DFT results

ordered Mg0.5Zn0.5Se in Cm, No. 8, uniaxial strain ∥ [001]: +2.4% by GGA-PBE => atomic volume 26.0 Å^3/atom
Ag2LiCl2Br in P3m1, No. 156 by GGA-PBEsol => atomic volume 20.1 Å^3/atom
HfCo6Ge3Si3 in P-6m2 by GGA-PBEsol => atomic volume 12.1 Å^3/atom
K2PdC2 in P-3m1, No. 164, uniaxial strain ∥ [0001]: -1.2% by GGA-PBE => atomic volume 24.3 Å^3/atom
Ga2PSb in P4/mmm by GGA-PBE => atomic volume 21.3 Å^3/atom
LaYAl2Se6 in R32, No. 155 by vdW-DF-cx => atomic volume 23.3 Å^3/atom
Ta2CrN3 in P-62m, No. 189 by PET-OMat-S (machine-learned potential) => atomic volume 10.8 Å^3/atom
lithium niobate-type TiFeO3, under biaxial strain of +1% in the (0001) plane by GGA-PBE => atomic volume 10.5 Å^3/atom; vs measured: unstrained TiFeO3 (R-3): volume 10.53 Å³/atom (diffraction)
Sc2YN3 in I4/mmm, No. 139, under biaxial strain of -0.8% in the (001) plane by PET-OMat-S (machine-learned potential) => atomic volume 12.5 Å^3/atom
MnPbSTe in R3m, No. 160 by MACE-MPA-0 (machine-learned potential) (remark: not the ground state; doubtful: it relaxed to a cell whose proportions differ from the given one's by over 8%) => atomic volume 33.8 Å^3/atom
silver carbonate in C2/m, No. 12, P = 2.5 GPa by PET-OMat-S (machine-learned potential) => atomic volume 13.0 Å^3/atom; vs measured: Ag2CO3 (P21/m) at ambient pressure: volume 12.57 Å³/atom (diffraction)
Ta2Nb3VN6 in P3m1, No. 156, ordering with P3m1 symmetry, 5% of pairs unlike by GGA-PBEsol => atomic volume 10.3 Å^3/atom
InLiO in P4222 by SevenNet-0 (machine-learned potential) => atomic volume 17.1 Å^3/atom
Lu2YSc3O9 in P3m1, -1.5% biaxial strain in the (0001) plane by r²SCAN => atomic volume 11.9 Å^3/atom
magnesium tin nitride in P3m1, No. 156 by GGA-PBE => atomic volume 14.4 Å^3/atom
Ti3MoAl8 in Amm2, No. 38, uniaxial strain ∥ [100]: -0.75% by MACE-MPA-0 (machine-learned potential) => atomic volume 15.6 Å^3/atom
ordered Cd0.75Hg0.25S0.75Se0.25 in P3m1, No. 156 by DFT-LDA => atomic volume 25.3 Å^3/atom
2H-gold by rSCAN => atomic volume 17.6 Å^3/atom; vs measured: volume 17.77 Å³/atom (diffraction)
Ta3Mn3Sn2 in P-6m2, No. 187 by GGA-PBE => atomic volume 16.8 Å^3/atom
CoNiSi4 in R-3m, No. 166, under biaxial strain of -1% in the (10-10) plane by SevenNet-l3i5 (machine-learned potential) => atomic volume 12.9 Å^3/atom
PbZnI4 in P3m1, -2.4% biaxial strain in the (0001) plane by PBE+D3(BJ) => atomic volume 34.9 Å^3/atom
Mg2YCP in P4mm, No. 99 by r²SCAN => atomic volume 18.3 Å^3/atom
δ′-niobium nitride, starting model isostructural with NiAs by PET-OMat-S (machine-learned potential) => atomic volume 11.1 Å^3/atom; vs measured: volume 10.55 Å³/atom (diffraction)
In3P2Sb in C222, No. 21 by GGA-PBEsol => atomic volume 28.7 Å^3/atom